Simulation summary

With r²SCAN+rVV10, we obtain for NbF5 [C2/m, No. 12] an a-axis lattice constant of 9.361 Å, a b of 14.164 Å, a c of 4.869 Å and a unit-cell angle β of 98.75 deg. In experiments on NbF5 (C2/m), a = 9.486, b = 14.297, c = 4.989 Å (single crystal, 100 K, single-crystal XRD, on the paper's own axes).

With hybrid DFT (HSE06), we obtain for Y2Mo4O15 [P21/c, No. 14] an a-axis lattice constant of 6.919 Å, a b of 9.575 Å, a c of 10.637 Å and a unit-cell angle β of 104.80 deg. In experiments on it, a = 6.811, b = 9.583, c = 10.512 Å (monoclinic, single crystal, 293 K, single-crystal X-ray diffraction, on the paper's own axes).